Computed values

When Br<sub>2</sub>LiO<sub>4</sub>Sb<sub>3</sub> in Amm2, orthorhombic is calculated with r2SCAN+D4, the computed band gap is 2.03 eV. When alpha-Ti in P63/mmc (+1.5% biaxial strain in the (10-10) plane) is calculated with DFT-HSE06, the computed band gap is 0.00 eV. Experimentally, unstrained Ti (P63/mmc) has a band gap of 0 eV (a metal, no gap). When Mg2Zn3Se3Te2 in R3m is calculated with DD-PBE0+SOC, the computed band gap is 1.52 eV. When Al2PSb in R3m (+1.2% biaxial strain in the (0001) plane) is calculated with DFT-HSE06, the computed band gap is 1.01 eV. When Pd<sub>3</sub>Rh in I4/mmm, tetragonal (lattice parameters set to RhCu<sub>3</sub> values) is calculated with vdW-DF2, the computed band gap is 0.00 eV. We ran DFT-HSE06 on Au<sub>2</sub>LuO<sub>6</sub>Sc in P2/m, monoclinic (+1.5% (100) biaxial strain) and found that its computed band gap is 1.63 eV. We ran DFT-HSE06 on BiPO4 in Cmcm and found that its computed band gap is 5.22 eV. Measurements on BiPO4 (phase not stated) find a band gap of 3.85 eV. We ran DFT-HSE06 on CdHg<sub>3</sub>S<sub>3</sub>Te in Pmn2<sub>1</sub>, orthorhombic and found that its computed band gap is 0.68 eV. When Mn<sub>2</sub>Si<sub>2</sub>Y in I4/mmm, tetragonal is calculated with DFT (LDA), the computed band gap is 0.00 eV. When BaN<sub>2</sub>Zr in P4/nmm, tetragonal (pressurized to 4 GPa) is calculated with DD-PBE0, the computed band gap is 1.99 eV. As measured, BaN2Zr (P4/nmm) at ambient pressure has a band gap of 1.97 eV (polycrystal, optical absorption edge). We ran WC on Al<sub>2</sub>GaN<sub>4</sub>Sc in Cmmm, orthorhombic (pressurized to 12 GPa) and found that its computed band gap is 2.07 eV. We ran HSEsol on ScPO<sub>4</sub> (scandium(III) phosphate) in Cmmm, orthorhombic (lattice parameters set to ScSbO<sub>4</sub> values) and found that its computed band gap is 1.69 eV. In experiments on unstrained ScPO4 (I41/amd), the optical gap is 7.5 eV (powder, exciton peak in VUV luminescence excitation spectrum). When Be<sub>3</sub>Cd<sub>3</sub>Se<sub>5</sub>Te in P3m1, trigonal is calculated with TASK, the computed band gap is 2.38 eV. We ran DFT-r2SCAN on Ta2Au in Fmmm and found that its computed band gap is 0.00 eV. We ran DFT-r2SCAN on GeInSr in C2/m, monoclinic and found that its computed band gap is 0.00 eV. We ran DFT-HSE06 on InGaZnO<sub>4</sub> (indium gallium zinc oxide) in R3m, rhombohedral and found that its computed band gap is 3.04 eV. When InGaZnO4 (phase not stated) is measured, the band gap is 3.4 eV. We ran DFT-PBEsol on Ga<sub>2</sub>LaPdSi in Imm2, orthorhombic and found that its computed band gap is 0.00 eV. When MoSSe<sub>3</sub>Ti in P3m1, trigonal is calculated with DFT-r2SCAN, the computed band gap is 0.00 eV. When As<sub>3</sub>Ga<sub>2</sub>In<sub>4</sub>Sb<sub>3</sub> in P3m1, trigonal is calculated with HISS, the computed band gap is 0.00 eV. We ran r2SCAN0 on AuCa<sub>2</sub>N in R-3m, rhombohedral and found that its computed band gap is 2.31 eV. When AlB<sub>2</sub>Ga<sub>2</sub>P<sub>5</sub> in Cm, monoclinic is calculated with B3LYP, the computed band gap is 1.98 eV. We ran DFT-HSE06 on Ag<sub>2</sub>ScZn<sub>3</sub> in P6/mmm, hexagonal (lattice parameters set to ScPd<sub>2</sub>Zn<sub>3</sub> values) and found that its computed band gap is 0.00 eV. When CoI<sub>3</sub> in R-3, rhombohedral (pressurized to 3 GPa) is calculated with GLLB-SC, the computed band gap is 0.74 eV. We ran DFT-PBEsol on Ba2Sr2Ti2Te7Se in P1 and found that its computed band gap is 0.95 eV. We ran DFT (LDA) on LaNiZn<sub>4</sub> in P-6m2, hexagonal and found that its computed band gap is 0.00 eV. We ran DFT-r2SCAN on CaNiSi<sub>2</sub> in C2/m, monoclinic and found that its computed band gap is 0.00 eV. We ran HISS on AsIn<sub>5</sub>N<sub>2</sub>Sb<sub>2</sub> in Cm, monoclinic and found that its computed band gap is 0.00 eV. We ran MN12-SX on Ga5AlSb5As in P3m1 and found that its computed band gap is 0.59 eV. We ran DFT-r2SCAN on Ni<sub>3</sub>W<sub>4</sub> in P6/mmm, hexagonal (lattice parameters set to Ta<sub>4</sub>Ni<sub>3</sub> values) and found that its computed band gap is 0.00 eV. We ran DFT (LDA) on TiTa2Nb3C3 in R3 and found that its computed band gap is 0.00 eV. When HgLi<sub>2</sub>S<sub>3</sub>SeSi in Cm, monoclinic is calculated with r2SCAN+D3(BJ)-ATM, the computed band gap is 1.99 eV. We ran DFT-HSE06 on CrIr<sub>3</sub>Mn<sub>3</sub>V in P-6m2, hexagonal (ε_[11-20] = -2%, uniaxial) and found that its computed band gap is 0.00 eV.